DFT results

With RPBE, we obtain for corundum-type diindium trioxide(0001) (space group R3̄c) (12.3 Å thick layer) an electron affinity of 4.94 eV. Measurements on In2O3 (Ia-3) find an electron affinity of 4.45 eV.

Calculations on face-centered cubic metallic silver(001) (10.4 Å thick layer) with LDA (remark: doubtful: it includes the strain energy of another functional's geometry) yield a surface energy of 1.24 J/m2. When Ag (Fm-3m) is measured, the mean surface energy is 1.14 J/m² (crystal-vapor).

Calculations on the point defect Se_S in pyrite-type CdS₂ (1 out of 16) with PBEsol yield a substitution energy of 0.17 eV.

Calculations on ordered Mg₀.₂Zn₀.₈S (space group R3m) with PET-OMat-S (machine-learned potential) yield a bulk modulus of 66 GPa.

With r2SCAN, we obtain for the neutral point defect W_Mo (next to 5 Ge and 5 Si) in WMo₃Ge₄Si₄ (space group P4mm) (24-atom host supercell) a mean outward shift of the defect site's first shell of neighbours of 0.001 Å and a largest shift of a host atom of 0.004 Å.

With RPBE, we obtain for MgMnGe(100) (space group P4/nmm) (9.7 Å thick layer) a work function of 4.10 eV.

With PBE, we obtain for hexagonal La2O3 (space group P-3m1) a volume of 16.7 Å³/atom. Measurements on La2O3 (Ia-3) find a volume of 18.62 Å³/atom (diffraction).

With PBEsol, we obtain for the neutral point defect V_In (site 2 of 2) in defect chalcopyrite zinc indium selenide (referenced to the elemental phases, 35 atoms per supercell, biaxial ε∥ = -1% in (001)) a defect formation energy of 3.28 eV.

Calculations on ordered PtGe₀.₅Si₀.₅(010) (space group P2₁/m) (5.5 Å thick layer) with PBE yield a density of states within about 0.2 eV of the Fermi level of 0.471 states/eV per atom.

With rigid-ion Morse (force field), we obtain for SrNiO₂ (space group Cmcm) (remark: doubtful: it relaxed to a cell whose proportions differ from the given one's by over 8%) a volume of 14.7 Å³/atom. Experimentally, it has a volume of 14.34 Å³/atom (diffraction).

With PBE, we obtain for the neutral point defect Liᵢ in zinc-blende Sn₀.₅Ge₀.₅ (in the germanium-rich limit, using a cell of 32 atoms) a defect formation energy of -0.23 eV.

With PET-MAD-S 1.6 (machine-learned potential), we obtain for the (11-20) surface of Cu6Zn (space group R-3m) (6.4 Å film) a surface energy of 1.74 J/m2.

Calculations on PtNiSi2 (space group Pmc21) with PBEsol yield a lattice constant a of 3.450 Å, a lattice constant b of 5.771 Å, a lattice constant c of 5.344 Å, a density of 9.673 g/cm³, a mean distance to the nearest neighbour of 2.316 Å and a shortest distance between two atoms of 2.295 Å.

With r2SCAN, we obtain for the point defect Ge_Ga in ordered Al₀.₅Ga₀.₅N (space group R3̄m) (with 25% germanium) a lattice constant a of 2.942 Å, a lattice constant c of 14.47 Å, a mean distance from the doped site to its 6 nearest neighbours of 2.137 Å and a change in volume per atom of 2.603 %.

Calculations on a neutral N vacancy (site 4 of 4) in Ge3Si3N8 (space group C2) (28-atom cell) with r2SCAN+D3(BJ) yield a net spin moment of the cell of 1 μB and a largest spin moment on one atom of 0.238 μB.

With PBEsol, we obtain for zinc-blende gallium(III) antimonide(110) (8.6 Å thick layer) an electron affinity of 4.04 eV. As measured, the (110) surface of GaSb (F-43m) has an electron affinity of 4.06 eV (single crystal, (110) face, photoelectric threshold minus gap).